Relaxed structures from a DFT study of interstitial Ta in GeO2 (P3121)

They can include metastable forms and reference structures, such as a clean host or a free molecule. Learned potentials proposed many of the starting structures, and made any amorphous part.

A periodic cell (Ge24O48Ta, charge +3), relaxed in r2SCAN with forces of up to 0.34 eV/Å left:
73
Lattice="-4.9875 -8.6387 0 -9.9751 0 0 0 0 -11.3487" pbc="T T T"
Ge -8.652 -6.296 -11.339
Ge -11.031 -1.917 -11.312
O -6.863 -0.125 -11.16
O -1.712 -0.343 -10.876
O -9.193 -4.703 -10.818
O -3.947 -4.884 -10.599
O -8.798 -7.335 -9.902
O -11.285 -2.968 -9.911
O -6.432 -2.178 -9.798
O -13.273 -7.413 -9.457
Ge -10.245 -4.302 -9.469
Ge -7.409 -0.387 -9.469
Ge -2.817 -0.105 -9.52
O -11.333 -5.662 -9.071
O -3.763 -1.526 -9.118
O -5.753 -6.16 -8.994
Ta -3.873 -5.792 -8.891
Ge -6.46 -3.813 -8.817
O -8.823 -1.257 -8.821
O -11.252 -8.547 -8.174
O -4.428 -3.97 -8.063
O -6.957 -8.511 -7.966
O -9.252 -3.963 -8.04
Ge -11.008 -6.867 -7.755
Ge -3.592 -2.443 -7.631
Ge -6.281 -6.993 -7.476
Ge -8.764 -2.361 -7.46
O -1.958 -2.755 -7.051
O -4.567 -6.969 -6.985
O -9.454 -6.85 -7.008
O -7.019 -2.696 -7.049
O -12.341 -6.014 -6.861
O -7.002 -5.959 -6.261
O -4.424 -1.726 -6.248
O -9.518 -1.703 -6.039
Ge -6.053 -1.992 -5.688
Ge -13.579 -6.354 -5.607
Ge -8.642 -6.154 -5.615
Ge -1.24 -1.973 -5.63
O -6.805 -0.464 -5.277
O -9.18 -4.544 -5.184
O -1.826 -0.356 -5.238
O -4.089 -4.762 -5.029
O -13.688 -7.402 -4.229
O -8.794 -7.257 -4.239
O -11.373 -2.991 -4.195
O -6.127 -2.993 -4.221
Ge -7.789 -8.635 -3.815
Ge -10.242 -4.28 -3.787
Ge -7.708 -0.162 -3.787
Ge -5.209 -4.396 -3.719
O -11.162 -5.781 -3.584
O -3.784 -1.411 -3.355
O -6.331 -5.651 -3.278
O -8.754 -1.458 -3.256
O -11.589 -8.372 -2.486
O -6.77 -8.332 -2.398
O -9.293 -4.038 -2.319
O -4.152 -4.051 -2.166
Ge -11.012 -6.755 -2.101
Ge -6.215 -6.753 -1.88
Ge -3.518 -2.303 -1.873
Ge -8.58 -2.501 -1.837
O -4.493 -6.82 -1.459
O -9.434 -7.027 -1.389
O -6.882 -2.732 -1.373
O -1.897 -2.66 -1.346
O -11.886 -5.754 -0.914
Ge -3.614 -5.432 -0.882
O -6.98 -6.04 -0.475
O -4.403 -1.653 -0.512
O -9.347 -1.769 -0.423
Ge -6.122 -1.69 -0.167

A periodic cell (Ge54O108Ta, charge +3), relaxed in r2SCAN with forces of up to 0.15 eV/Å left:
163
Lattice="7.4813 -4.3193 -11.3487 0 8.6387 -11.3487 7.4813 4.3193 11.3487" pbc="T T T"
O 8.131 2.625 -17.476
Ge 6.449 2.407 -17.015
O 5.759 3.95 -16.523
O 6.173 1.315 -15.661
O 3.664 5.597 -15.603
O 8.701 5.622 -15.63
Ge 4.688 4.24 -15.151
Ge 9.758 4.268 -15.214
Ge 7.213 -0.015 -15.147
O 11.342 7.218 -14.908
O 8.699 2.968 -14.696
O 5.944 7.406 -14.55
O 8.232 0.349 -13.751
O 10.781 4.665 -13.826
O 5.684 4.635 -13.733
Ge 11.473 6.231 -13.453
Ge 8.879 1.916 -13.283
Ge 6.183 6.226 -13.236
O 7.928 6.183 -12.913
O 5.556 1.628 -12.766
O 2.987 6.013 -12.675
Ge 8.842 7.589 -12.461
O 10.521 7.198 -12.289
O 8.058 2.619 -11.886
O 5.487 6.899 -11.777
Ge 8.811 -1.871 -11.393
Ge 6.391 2.357 -11.386
Ge 3.815 6.666 -11.268
Ge 13.819 6.693 -11.338
O 10.801 4.04 -11.022
O 8.168 -0.325 -10.87
O 5.744 3.932 -10.905
O 8.475 8.286 -10.877
O 13.033 8.186 -10.832
O 3.329 8.266 -10.696
O 8.569 -2.96 -10.014
O 11.222 1.593 -9.994
O 6.19 1.383 -9.922
O 13.662 5.636 -9.94
O 3.752 5.618 -9.847
O 9.103 5.705 -9.818
Ge 4.744 4.206 -9.482
Ge 9.967 4.204 -9.489
Ge 2.146 8.728 -9.464
Ge 7.182 0.012 -9.443
Ge 12.133 8.643 -9.396
Ta 8.606 7.406 -9.233
O 6.771 6.91 -9.075
O 3.7 2.899 -8.968
O 8.773 3.018 -8.984
O 6.121 -1.309 -8.949
O 1.183 7.385 -8.904
O 10.937 7.396 -8.786
Ge 5.497 8.925 -8.657
O 3.234 9.34 -8.17
O 11.001 4.573 -8.089
O 8.483 8.924 -8.095
O 8.207 0.366 -8.044
O 5.795 4.462 -8.042
O 13.191 9.001 -8.043
Ge 6.323 -2.372 -7.556
Ge 8.88 1.927 -7.592
Ge 1.427 6.259 -7.559
Ge 3.875 1.872 -7.536
Ge 6.463 5.987 -7.544
Ge 11.454 6.163 -7.51
O 8.224 6.136 -7.155
O 13.16 6.135 -7.158
O 8.017 -2.582 -7.087
O 10.548 1.665 -7.097
O 3.13 6.066 -7.148
O 5.529 1.564 -6.993
O 5.629 6.891 -6.293
O 3.073 2.625 -6.156
O 8.035 2.651 -6.214
O 13.046 2.685 -6.195
O 5.591 -1.72 -6.083
O 10.386 -1.441 -6.116
O 10.651 6.812 -6.083
Ge 1.397 2.39 -5.674
Ge 6.378 2.386 -5.687
Ge 11.382 2.391 -5.72
Ge 3.946 6.689 -5.717
Ge 3.903 -1.931 -5.608
Ge 8.754 -1.907 -5.635
Ge 8.972 6.678 -5.595
O 3.303 8.274 -5.276
O 10.686 3.933 -5.227
O 0.745 3.953 -5.202
O 5.739 3.963 -5.239
O 8.356 8.262 -5.187
O 3.272 -0.365 -5.128
O 8.137 -0.365 -5.049
O 6.166 9.913 -4.444
O 1.185 1.337 -4.273
O 11.209 1.343 -4.305
O 8.615 5.548 -4.301
O 3.743 5.666 -4.307
O 6.239 1.469 -4.154
Ge 12.292 0.03 -3.876
Ge 2.218 0.016 -3.758
Ge 4.753 4.311 -3.804
Ge 9.719 4.262 -3.797
Ge 7.262 8.666 -3.849
Ge 7.054 -0.005 -3.735
O 6.251 7.287 -3.428
O 8.666 2.912 -3.313
O 3.692 3.004 -3.302
O 13.614 3.004 -3.301
O 11.142 7.222 -3.302
O 8.66 11.628 -3.299
O 13.2 0.355 -2.399
O 10.696 4.613 -2.373
O 5.809 4.683 -2.441
O 8.175 9.046 -2.391
O 3.198 0.382 -2.333
O 8.226 0.32 -2.25
Ge 6.453 6.263 -2
Ge 13.824 1.933 -1.915
Ge 3.839 1.957 -1.887
Ge 11.356 6.181 -1.88
Ge 8.812 10.601 -1.872
Ge 8.817 2.058 -1.804
O 3.088 6.009 -1.488
O 8.114 6.033 -1.468
O 0.541 1.732 -1.447
O 5.511 1.703 -1.37
O 5.574 10.3 -1.415
O 10.436 1.627 -1.311
O 5.629 7.005 -0.627
O 3.024 2.644 -0.477
O 13 2.555 -0.477
O 10.568 6.902 -0.475
O 8.001 11.327 -0.472
O 7.939 2.664 -0.433
Ge 3.952 6.79 -0.168
Ge 11.339 2.37 0.039
Ge 8.876 6.707 -0.02
Ge 6.245 2.458 0.052
O 5.649 4.069 0.431
O 10.715 3.947 0.482
O 8.279 8.292 0.467
O 11.079 1.306 1.436
O 8.643 5.63 1.365
O 6.074 1.434 1.459
Ge 4.703 4.533 1.846
Ge 9.698 4.326 1.885
Ge 7.271 8.646 1.874
O 8.693 2.951 2.348
O 3.509 3.323 2.34
O 6.241 7.31 2.35
O 10.69 4.644 3.311
O 5.717 4.742 3.272
O 8.288 9.024 3.268
Ge 8.987 1.913 3.734
Ge 3.647 2.336 3.769
Ge 6.409 6.285 3.776
O 5.355 1.926 4.187
O 10.642 1.73 4.278
O 8.068 6.003 4.272
O 8.048 2.508 5.097
Ge 6.377 2.434 5.591
O 5.869 4.033 6.089

A periodic cell (Ge24O48Ta, charge +4, atomic moments summing to 0.8 μB), relaxed in r2SCAN with forces of up to 0.27 eV/Å left:
73
Lattice="-4.9875 -8.6387 0 -9.9751 0 0 0 0 -11.3487" pbc="T T T"
Ge -11.071 -1.908 -11.328
O -6.862 -0.34 -11.067
O -9.284 -4.688 -10.907
O -1.766 -0.328 -10.929
O -3.835 -4.818 -10.574
O -8.841 -7.264 -9.927
O -11.3 -2.926 -9.886
O -6.388 -2.573 -9.783
Ge -2.832 -0.015 -9.563
O -13.419 -7.352 -9.537
Ge -10.247 -4.268 -9.512
Ge -7.544 -0.289 -9.454
O -11.374 -5.624 -9.051
O -3.796 -1.39 -9.055
O -5.761 -5.769 -8.96
Ta -3.677 -5.681 -8.878
O -8.813 -1.316 -8.82
Ge -6.212 -3.858 -8.574
O -11.34 -8.505 -8.198
O -6.848 -8.356 -8.092
O -9.191 -4.017 -8.103
O -4.372 -3.857 -8.017
Ge -10.958 -6.859 -7.746
Ge -3.532 -2.297 -7.584
Ge -6.273 -6.831 -7.538
Ge -8.71 -2.436 -7.467
O -4.543 -6.814 -7.097
O -1.903 -2.678 -7.069
O -9.398 -6.898 -7.033
O -6.942 -2.727 -7.033
O -12.307 -6.008 -6.867
O -6.994 -5.905 -6.246
O -4.395 -1.665 -6.188
O -9.438 -1.755 -6.042
Ge -13.571 -6.353 -5.623
Ge -8.63 -6.177 -5.607
Ge -6.011 -1.986 -5.619
Ge -1.167 -1.965 -5.61
O -6.808 -0.479 -5.254
O -9.244 -4.586 -5.22
O -1.787 -0.361 -5.232
O -4.068 -4.771 -5.022
O -13.776 -7.476 -4.323
O -8.781 -7.288 -4.251
O -11.377 -3.007 -4.21
O -6.113 -3.025 -4.197
Ge -10.277 -4.32 -3.798
Ge -7.772 -0.193 -3.792
Ge -2.777 -0.018 -3.808
Ge -5.198 -4.436 -3.708
O -11.215 -5.816 -3.607
O -6.314 -5.7 -3.29
O -8.792 -1.513 -3.275
O -3.796 -1.405 -3.338
O -11.708 -8.381 -2.456
O -6.758 -8.353 -2.385
O -9.325 -4.086 -2.335
O -4.155 -4.072 -2.16
Ge -11.05 -6.789 -2.124
Ge -6.217 -6.77 -1.865
Ge -3.548 -2.31 -1.862
Ge -8.625 -2.543 -1.841
O -9.462 -7.068 -1.432
O -4.507 -6.81 -1.392
O -6.937 -2.825 -1.371
O -1.932 -2.691 -1.336
O -11.884 -5.796 -0.901
Ge -3.601 -5.417 -0.878
O -7.014 -6.039 -0.486
O -4.45 -1.743 -0.477
O -9.385 -1.78 -0.438
Ge -8.702 -6.274 -0.058
Ge -6.15 -1.92 -0.088

A periodic cell (Ge54O108Ta, charge +4, atomic moments summing to 0.8 μB), relaxed in r2SCAN:
163
Lattice="7.4813 -4.3193 -11.3487 0 8.6387 -11.3487 7.4813 4.3193 11.3487" pbc="T T T"
O 8.084 2.643 -17.503
Ge 6.433 2.425 -16.97
O 5.733 3.972 -16.528
O 6.168 1.31 -15.64
O 3.69 5.64 -15.6
O 8.662 5.66 -15.562
Ge 7.214 -0.031 -15.162
Ge 4.723 4.301 -15.118
Ge 9.69 4.292 -15.127
O 11.273 7.267 -14.839
O 8.644 2.971 -14.641
O 6.098 7.34 -14.567
O 10.744 4.691 -13.766
O 8.209 0.319 -13.747
O 5.732 4.645 -13.705
Ge 11.445 6.258 -13.403
Ge 8.836 1.882 -13.254
Ge 6.26 6.227 -13.188
O 5.521 1.636 -12.788
O 3.039 5.996 -12.752
O 7.973 6.195 -12.714
Ge 8.874 7.61 -12.251
O 10.56 7.206 -12.177
O 8.024 2.575 -11.848
O 5.497 6.932 -11.779
Ge 8.853 -1.909 -11.366
Ge 6.346 2.319 -11.383
Ge 3.809 6.694 -11.332
O 10.661 3.976 -11.017
O 8.219 -0.345 -10.87
O 5.706 3.902 -10.92
O 13.195 8.274 -10.919
O 3.238 8.276 -10.836
O 8.643 8.214 -10.586
O 11.187 1.524 -9.969
O 8.663 -2.937 -9.932
O 6.157 1.314 -9.939
O 3.705 5.65 -9.904
O 13.638 5.685 -9.948
O 9.005 5.674 -9.608
Ge 7.199 -0.025 -9.466
Ge 9.898 4.12 -9.457
Ge 4.655 4.211 -9.548
Ge 2.21 8.683 -9.466
Ge 12.256 8.723 -9.52
O 11.074 7.39 -9.061
O 6.169 -1.374 -8.981
O 3.666 2.889 -8.981
O 6.716 7.254 -8.987
O 8.703 2.976 -8.913
O 1.181 7.365 -8.943
Ta 8.796 7.351 -8.916
Ge 6.239 9.139 -8.486
O 11.06 4.551 -8.182
O 3.35 9.12 -8.151
O 5.714 4.573 -8.144
O 13.202 8.982 -8.062
O 8.185 0.316 -8.03
O 8.129 9.152 -8.038
Ge 11.496 6.183 -7.73
Ge 6.378 -2.401 -7.563
Ge 6.205 6.132 -7.61
Ge 1.366 6.252 -7.584
Ge 3.894 1.89 -7.529
Ge 8.862 1.857 -7.545
O 7.94 6.16 -7.155
O 10.551 1.637 -7.104
O 3.046 6.011 -7.112
O 13.073 6.118 -7.065
O 8.054 -2.607 -7.048
O 5.553 1.615 -6.993
O 10.148 7.033 -6.857
O 5.443 7.037 -6.329
O 3.076 2.638 -6.16
O 13.061 2.651 -6.228
O 5.582 -1.723 -6.138
O 10.501 -1.632 -6.136
O 8.067 2.589 -6.144
Ge 1.394 2.399 -5.697
Ge 11.399 2.386 -5.747
Ge 3.801 6.712 -5.685
Ge 8.831 6.688 -5.67
Ge 3.906 -1.937 -5.644
Ge 8.839 -1.935 -5.618
Ge 6.398 2.364 -5.636
O 10.717 3.958 -5.288
O 3.248 -0.372 -5.203
O 0.748 3.964 -5.221
O 5.76 3.952 -5.215
O 3.192 8.285 -5.212
O 8.286 8.276 -5.207
O 8.294 -0.355 -5.024
O 8.691 5.562 -4.363
O 6.184 9.955 -4.383
O 1.189 1.336 -4.299
O 11.186 1.4 -4.293
O 3.719 5.656 -4.291
O 6.298 1.405 -4.127
Ge 2.23 0.012 -3.803
Ge 12.23 0.067 -3.833
Ge 9.752 4.235 -3.845
Ge 4.738 4.304 -3.805
Ge 7.243 8.662 -3.811
Ge 7.184 -0.037 -3.714
O 11.18 7.234 -3.389
O 6.237 7.275 -3.425
O 8.687 2.907 -3.327
O 3.718 2.963 -3.316
O 13.65 2.958 -3.334
O 8.671 11.622 -3.335
O 3.245 0.346 -2.397
O 13.198 0.365 -2.395
O 10.685 4.639 -2.412
O 5.781 4.676 -2.431
O 8.225 9.019 -2.405
O 8.274 0.301 -2.13
Ge 6.39 6.263 -1.977
Ge 3.858 1.916 -1.899
Ge 13.867 1.928 -1.917
Ge 11.337 6.215 -1.936
Ge 8.859 10.59 -1.916
Ge 8.862 2.069 -1.802
O 3.047 5.966 -1.473
O 8.059 6.046 -1.471
O 0.563 1.673 -1.404
O 5.527 1.662 -1.354
O 5.57 10.3 -1.422
O 10.488 1.677 -1.31
O 5.552 7.02 -0.621
O 10.53 6.976 -0.561
O 3.051 2.62 -0.497
O 13.049 2.632 -0.51
O 8.049 11.285 -0.506
O 7.966 2.68 -0.442
Ge 3.89 6.74 -0.141
Ge 8.852 6.755 -0.06
Ge 6.263 2.496 0.007
Ge 11.393 2.461 0.012
Ge 6.381 11.025 -0.028
O 10.729 4.024 0.443
O 5.624 4.08 0.401
O 8.231 8.33 0.433
O 8.662 5.699 1.348
O 11.171 1.391 1.411
O 6.095 1.553 1.486
Ge 7.221 8.654 1.846
Ge 9.732 4.409 1.856
Ge 4.694 4.469 1.857
O 8.719 3.031 2.33
O 6.205 7.303 2.31
O 3.586 3.187 2.365
O 5.765 4.708 3.236
O 10.724 4.656 3.295
O 8.202 9.022 3.266
Ge 3.739 2.116 3.733
Ge 6.42 6.271 3.729
Ge 8.946 2.091 3.781
O 5.506 1.844 4.208
O 8.085 6.02 4.23
O 10.554 1.655 4.302
O 8.049 2.714 5.151
Ge 6.401 2.493 5.683
O 5.752 4.05 6.092

A periodic cell (Ge24O48Ta, charge +2, net moment 1 μB), relaxed in HSE06 with forces of up to 0.15 eV/Å left:
73
Lattice="-4.9875 -8.6387 0 -9.9751 0 0 0 0 -11.3487" pbc="T T T"
O -7.372 -0.872 -11.001
O -4.269 -4.644 -10.877
O -9.171 -4.688 -10.812
Ta -9.13 -0.433 -10.39
O -1.124 -0.175 -10.351
O -13.49 -7.296 -10.161
Ge -11.118 -7.729 -9.969
O -8.564 -7.304 -10.037
O -11.353 -3.162 -10.001
O -6.346 -3.107 -9.979
Ge -10.212 -4.339 -9.46
Ge -5.228 -4.317 -9.442
Ge -7.51 -8.467 -9.286
O -3.571 -1.195 -9.04
O -11.055 -5.799 -8.939
O -6.107 -5.708 -8.901
O -8.995 -1.239 -8.787
O -11.377 -8.203 -8.24
O -9.284 -3.895 -8.063
O -4.205 -3.808 -8.146
O -6.788 -8.092 -7.771
Ge -3.599 -2.263 -7.639
Ge -8.696 -2.387 -7.452
Ge -10.944 -6.748 -7.389
Ge -6.023 -6.578 -7.385
O -7.015 -2.53 -7.123
O -1.964 -2.473 -7.102
O -4.381 -6.923 -6.975
O -9.284 -6.825 -6.942
O -4.513 -1.646 -6.291
O -11.869 -6.041 -6.129
O -6.86 -5.816 -6.068
O -9.494 -1.734 -6.069
Ge -6.127 -1.961 -5.728
Ge -13.505 -6.298 -5.591
Ge -1.2 -1.911 -5.646
Ge -8.486 -6.167 -5.538
O -4.168 -4.75 -5.146
O -9.172 -4.64 -5.077
O -6.757 -0.459 -5.115
O -1.754 -0.384 -5.049
O -11.419 -3.073 -4.375
O -6.311 -3.104 -4.425
O -13.687 -7.349 -4.22
O -8.713 -7.267 -4.208
Ge -5.326 -4.426 -3.894
Ge -10.366 -4.336 -3.85
Ge -7.719 -0.054 -3.723
Ge -2.815 -0.025 -3.723
O -11.261 -5.76 -3.429
O -6.235 -5.825 -3.386
O -3.907 -1.321 -3.329
O -8.831 -1.281 -3.165
O -4.506 -3.992 -2.418
O -11.72 -8.268 -2.338
O -6.868 -8.316 -2.274
O -9.596 -3.909 -2.343
Ge -11.083 -6.688 -1.978
Ge -3.852 -2.444 -2.003
Ge -6.146 -6.771 -1.939
Ge -8.824 -2.448 -1.894
O -2.217 -2.827 -1.515
O -7.237 -2.943 -1.41
O -9.477 -6.888 -1.344
O -4.562 -7.12 -1.244
O -11.998 -5.873 -0.713
O -6.923 -5.954 -0.606
O -4.753 -1.763 -0.648
O -9.757 -1.739 -0.487
Ge -3.635 -6.105 -0.156
Ge -8.539 -6.187 -0.057
Ge -6.334 -2.228 -0.119
Ge -1.647 -2.075 -0.021
